r2SCAN+rVV10 gives ordered Cs1.5Rb0.5PbSn (P23) a volume per atom of 47 A^3/atom.
r²SCAN gives CrGe3 (P-3m1) a volume per atom of 21 A^3/atom.
r²SCAN predicts that CoGaAl2 (Cm) has a volume per atom of 14 A^3/atom.
HSE06 gives MoScO4F (Pnma) a volume per atom of 19 A^3/atom.
r²SCAN gives Y2Ge (Pnnm) a volume per atom of 27 A^3/atom.
r2SCAN+rVV10 predicts that GaCd2LiTe4 (I-42m) has a volume per atom of 32 A^3/atom.
r²SCAN gives Sn2ZnAgTa2TiGe (P4) a volume per atom of 19 A^3/atom.
r2SCAN+rVV10 gives Mn2VTe5 (P1) a volume per atom of 26 A^3/atom.
r²SCAN predicts that FeLi3N2 (Cmce) has a volume per atom of 9 A^3/atom.
r²SCAN predicts that Zn3InAlN4 (Pna21) has a volume per atom of 12 A^3/atom.
r2SCAN+rVV10 predicts that Y2Se3 (P42/nmc) has a volume per atom of 25 A^3/atom.
r2SCAN+U gives NbCr2O6 (Fdd2) a volume per atom of 10 A^3/atom.
r²SCAN gives LaCoNi4 (P6/mmm) a volume per atom of 14 A^3/atom.
r2SCAN+rVV10 predicts that NbBiO3 (P21) has a volume per atom of 16 A^3/atom.
r²SCAN predicts that Ir5CaSi3 (Cmcm) has a volume per atom of 16 A^3/atom.
r²SCAN predicts that MoNbCa2O6 (P21/c) has a volume per atom of 12 A^3/atom.
r²SCAN gives Mn3Ti2Zr3 (R-3m) a volume per atom of 18 A^3/atom.
r²SCAN predicts that CuK3Sb2 (P21/c) has a volume per atom of 36 A^3/atom.
r²SCAN predicts that IrMgNd2O6 (P21/c) has a volume per atom of 12 A^3/atom.
r2SCAN+rVV10 predicts that AlC3N5 (Pmma) has a volume per atom of 18 A^3/atom.
r²SCAN gives BaSiBi2 (P-1) a volume per atom of 35 A^3/atom.
r2SCAN+U gives ZnF2 (Pbcn) a volume per atom of 11 A^3/atom. In the lab, ZnF2 (P42/mnm) shows a volume of 11.55 Å³/atom (diffraction).
r²SCAN predicts that Zr3MoN5 (P-4) has a volume per atom of 13 A^3/atom.
r²SCAN predicts that AlGa2Ru4Cr (I4/mmm) has a volume per atom of 13 A^3/atom.